DFT results

orthorhombic Hf2 N4 Nb1 Zr1 [Cmmm, no. 65], -2.4% uniaxial strain along [010]
functional: MACE-MPA-0 (machine-learned potential)
total energy per atom referenced to zero strain: 10.10 meV/atom
uniaxial stress (tension positive): -12.05 GPa

trigonal Al10 Mo1 W1 [P312, no. 149], at 16 GPa
functional: DFT (PBE)
volume per atom: 13.9 Å^3/atom

Pr2MoN2O2 [P-6m2], at 2.5 GPa
functional: r2SCAN meta-GGA
magnetic moment: 0.75 Bohr magnetons per atom

GeAs2-type silicon diphosphide
functional: PBE+D3(BJ)
electron band mass: 0.31 m₀

orthorhombic Hf1 O6 Se2 Sn1 Zr2 [Fmm2, no. 42]
functional: DFT (PBE)
remark: doubtful: it includes the strain energy of another functional's geometry
ΔH_f: -2.39 eV per atom

sphalerite (zinc sulfide), +2% uniaxial strain along [111]
functional: Stillinger-Weber (force field)
volume per atom: 19.9 Å^3/atom
experiment: unstrained ZnS (F-43m): volume = 19.84 Å³/atom (diffraction)

tetragonal Al1 In1 N4 Y2 [P4̄m2, no. 115]
functional: r2SCAN meta-GGA
calculated lowest direct bandgap: 1.272 eV

PtGe2 [Pnnm], +1% biaxial strain in the (001) plane
functional: r2SCAN meta-GGA
unit-cell edge length a: 5.819 Å
unit-cell parameter b: 6.277 Å
c lattice constant: 2.929 Å
ρ: 10.56 g/cm³
average nearest-neighbor distance: 2.521 Å
shortest Ge–neighbor distance in the first coordination shell: 2.515 Å
experiment: PtGe2 (Pnnm): a = 5.779, b = 6.197, c = 2.914 Å (diffraction, on the paper's own axes)

rhombohedral Br1 Cl1 Li1 Na1 [R3m, no. 160], +3% biaxial strain in the (0001) plane
functional: DFT (PBEsol)
calculated lowest direct bandgap: 4.503 eV

monoclinic Mo1 Nb1 Pt4 Si6 [Pm, no. 6]
functional: DFT (PBE)
density of electronic states g(E) within roughly 0.4 eV on either side of the Fermi level: 0.229 states/eV per atom

hexagonal Ga1 N6 Sc5 [P6̄m2, no. 187]
functional: DFT-LDA
volume per atom: 12.4 Å^3/atom

tetragonal F1 Li1 Ni5 O5 [P4/mmm, no. 123]
functional: PBE+U
magnetic moment: 0.00 Bohr magnetons per atom

rocksalt vanadium nitride [Fm3̄m, no. 225]
functional: GFN1-xTB (tight binding)
bulk modulus K: 163 GPa
experiment: VN (Fm-3m): bulk modulus = 267.7 GPa (film, from elastic constants measured by line-focus acoustic microscopy)

hexagonal C7 Pb1 Si4 [P6̄, no. 174], -0.75% uniaxial strain along [1-100]
functional: PBE+D3(BJ)
unit-cell edge length a: 5.317 Å
c lattice constant: 6.549 Å
ρ: 4.160 g/cm³
average nearest-neighbor distance: 1.694 Å
shortest C–neighbor distance in the first coordination shell: 1.435 Å
maximum first-shell bond length around carbon: 1.796 Å

monoclinic C1 N2 Nb1 V2 [Pm, no. 6]
functional: DFT (PBEsol)
ΔH_f: -0.86 eV per atom

orthorhombic Mo1 O3 S6 W2 [Cmmm, no. 65]
functional: DFT (PBEsol)
maximum first-shell bond length around oxygen: 1.885 Å